With r2SCAN, we obtain for TaNbCu2Al2 in Amm2 a ΔHf of -0.31 eV atom⁻¹.
With r2SCAN+rVV10, we obtain for Br6CaI2Pb3 in #12 a ΔHf of -1.24 eV atom⁻¹.
Calculations on CsBa2I5 in Immm with r2SCAN+rVV10 yield a ΔHf of -1.98 eV atom⁻¹.
With r2SCAN, we obtain for ScMg6Ag in P4/mmm a ΔHf of -0.05 eV atom⁻¹.
With r2SCAN, we obtain for CrN6Th3 in #36 a ΔHf of -1.57 eV atom⁻¹.
Calculations on Tl3Bi(AsO4)2 in P-3m1 with r2SCAN yield a ΔHf of -1.23 eV atom⁻¹.
Calculations on AtMoSe4 in #2 with r2SCAN+rVV10 yield a ΔHf of -0.35 eV atom⁻¹.
With r2SCAN, we obtain for TiCrPt6 in P4/mmm a ΔHf of -0.65 eV atom⁻¹.
With r2SCAN+rVV10, we obtain for Cs3PaSe8 in #121 a ΔHf of -1.14 eV atom⁻¹.
With r2SCAN, we obtain for BiCZr3 in #65 a ΔHf of -0.63 eV atom⁻¹.
With r2SCAN+rVV10, we obtain for BiCsN in #12 a ΔHf of -0.35 eV atom⁻¹.
Calculations on Ag3ClS in #4 with r2SCAN yield a ΔHf of -0.32 eV atom⁻¹.
With r2SCAN+rVV10, we obtain for C14H12MnN2O4S in P-1 a ΔHf of -0.31 eV atom⁻¹.
Calculations on Cs2LiAu3F12 in R-3 with r2SCAN yield a ΔHf of -1.95 eV atom⁻¹.
With r2SCAN, we obtain for AuCa3Sr in #11 a ΔHf of -0.35 eV atom⁻¹.
Calculations on CrP3O9 (chromium metaphosphate) in #188 with r2SCAN+U yield a ΔHf of -2.41 eV atom⁻¹.
Calculations on Fe13Pr6Sb in #140 with r2SCAN yield a ΔHf of -0.13 eV atom⁻¹.
Calculations on Ge3Hf3V2 in #193 with r2SCAN yield a ΔHf of -0.69 eV atom⁻¹.
With r2SCAN, we obtain for As2MnRu in #31 a ΔHf of -0.37 eV atom⁻¹.
With r2SCAN+U, we obtain for Cl6RbU in #166 a ΔHf of -2.02 eV atom⁻¹.
With r2SCAN, we obtain for Cr3MnTa4 in #123 a ΔHf of 0.03 eV atom⁻¹.
With r2SCAN, we obtain for La2Pd3PtAl2 in P3m1 a ΔHf of -0.99 eV atom⁻¹.
With r2SCAN, we obtain for Cu4Ge4HfY2 in #71 a ΔHf of -0.59 eV atom⁻¹.
Calculations on AgFe4La3O12 in #6 with r2SCAN+U yield a ΔHf of -2.32 eV atom⁻¹.
With r2SCAN+rVV10, we obtain for C10H12IN5O3 in #4 a ΔHf of -0.20 eV atom⁻¹.
With r2SCAN, we obtain for SrRuO3 (SRO) in #186 a ΔHf of -1.96 eV atom⁻¹.
With r2SCAN+rVV10, we obtain for Ba2AlSe4 in P21/c a ΔHf of -1.81 eV atom⁻¹.
With r2SCAN, we obtain for Ni2Si3 in #194 a ΔHf of -0.39 eV atom⁻¹.
With r2SCAN, we obtain for Ni7Zr2 in #12 a ΔHf of -0.40 eV atom⁻¹. Experimentally, it has a formation enthalpy of -365.4 kJ/mol (298 K, direct synthesis calorimetry).
Calculations on FeGa5Rh4 in #123 with r2SCAN yield a ΔHf of -0.58 eV atom⁻¹.
Calculations on Ba2ZrH8 in Pnma with r2SCAN yield a ΔHf of -0.60 eV atom⁻¹.
Calculations on MoS4V in #187 with r2SCAN+rVV10 yield a ΔHf of -1.02 eV atom⁻¹.